Calculated properties

PBE+D3(BJ) gives beta-quartz GeO$_{2}$ (P6$_{2}$22, hexagonal) a volume of 16.6 Å³/atom. Experimentally, GeO2 (P42/mnm) has a volume of 9.23 Å³/atom (diffraction).

PET-OMAD-S (machine-learned potential) predicts that Ga2Al3BN6 (P3m1) has a bulk modulus of 204 GPa.

PBEsol gives tetragonal Zr$_{2}$BaPbO$_{6}$ (P4/mmm, tetragonal) (uniaxial strain ∥ [100]: -1%) a volume of 14.3 Å³/atom.

r2SCAN predicts that rhombohedral NiCoMo$_{2}$Si$_{2}$ (R-3m, rhombohedral) has a density of states within about 0.2 eV of the Fermi level of 0.599 states/eV per atom.

PBE predicts that tetragonal MoHfK$_{2}$S$_{6}$ (P4/mmm, tetragonal) (6 GPa) has a volume of 21.9 Å³/atom.

PBE gives tetragonal FeZr$_{2}$B$_{2}$ (P4/mbm, tetragonal) a volume of 12.7 Å³/atom.

PBE+U predicts that monoclinic Fe$_{2}$CaSiO$_{6}$ (Cc, monoclinic) has a largest spin moment on one atom of 4.280 μB.

PBEsol gives Ti (Im-3m) a volume of 16.5 Å³/atom. When it is measured, the volume is 17.68 Å³/atom (298 K, diffraction).

BLYP+D3(BJ) predicts that tetragonal NaKH$_{2}$ (P4/mmm, tetragonal) has a lowest optical phonon at the zone centre (negative if imaginary) of 84.38 cm⁻¹.

PET-OMat-S (machine-learned potential) predicts that NiAs-type MnSe (P63/mmc) (+0.5% uniaxial strain along [1-100]) has a volume of 19.2 Å³/atom. Measurements on unstrained MnSe (P63mc) find a volume of 24.70 Å³/atom (diffraction).

PBE gives rhombohedral Al$_{2}$PBi (R3m, rhombohedral) ((11-20) biaxial strain, ε = +1.5%) a lattice constant a of 4.237 Å, a lattice constant c of 21.09 Å, a density of 4.521 g/cm³, a mean distance to the nearest neighbour of 2.504 Å, a shortest distance from P to its first shell of neighbours of 2.408 Å and a longest distance from P to its first shell of neighbours of 2.549 Å.

r2SCAN predicts that cubic BiCa$_{3}$Cl$_{3}$ (Pm-3m, cubic) has a lowest optical phonon at the zone centre (negative if imaginary) of 46.94 cm⁻¹.

LDA gives tetragonal Ru$_{2}$SrAs$_{2}$ (I4/mmm, tetragonal) a volume of 18.7 Å³/atom.

PBE+U predicts that monoclinic ReVPb$_{2}$O$_{6}$ (C2/m, monoclinic) has a magnetic moment of 0.20 μB/atom.

PBE gives monoclinic LuGa$_{3}$O$_{6}$ (Cm, monoclinic) a volume of 12.4 Å³/atom.

SCAN predicts that rhombohedral GeSi$_{3}$ (R3m, rhombohedral) (ε$_{biax}$ = +2.4% in the (0001) plane, all other strains zero) has a calculated smallest direct gap of 0.974 eV.